Within PBEsol+D3, InGa₅Sb₆ in R3 (remark: doubtful: it includes the strain energy of another functional's geometry) is found to have a ΔHf of -0.10 eV atom⁻¹. Within SCAN, InCuO in C2/c (remark: doubtful: it includes the strain energy of another functional's geometry) is found to have a ΔHf of -0.55 eV atom⁻¹. MgAg₂SiS₄ in I4̄ was studied in DFT-PBEsol, where its ΔHf equals -0.67 eV atom⁻¹. CdZn₃SSe₃ in R3m was studied in DFT-PBEsol (remark: doubtful: it includes the strain energy of another functional's geometry), where its ΔHf equals -0.66 eV atom⁻¹. Within TPSS, MoAsBr in P6̄m2 (remark: doubtful: it includes the strain energy of another functional's geometry) is found to have a ΔHf of 0.04 eV atom⁻¹. Sc3Ga2AlN6 in P3m1 was studied in DFT-PBE, where its ΔHf equals -1.15 eV atom⁻¹. Within DFT-PBE, SrHfO₂F₂ in R3m is found to have a ΔHf of -3.53 eV atom⁻¹. Within DFT-PBE, a free-standing 2D crystal of Bi₃SbTe₆ is found to have a ΔHf of -0.19 eV atom⁻¹. Within SevenNet-0 (machine-learned potential), orthorhombic perovskite magnesium titanium trioxide is found to have a ΔHf of -2.92 eV atom⁻¹. Experimentally, MgTiO3 (R-3) has a formation enthalpy of -1572 kJ/mol (powder, 298 K, quoted from thermochemical tables). Sn₁₁VO₂₄ in Pmm2 was studied in DFT-PBE, where its ΔHf equals -1.53 eV atom⁻¹. BaCd₂P₂ in P3̄m1 was studied in DFT-r2SCAN, where its ΔHf equals -0.74 eV atom⁻¹. Within SevenNet-l3i5 (machine-learned potential), MoTiTe4 in P-3m1 (remark: doubtful: it includes the strain energy of another functional's geometry) is found to have a ΔHf of -0.47 eV atom⁻¹.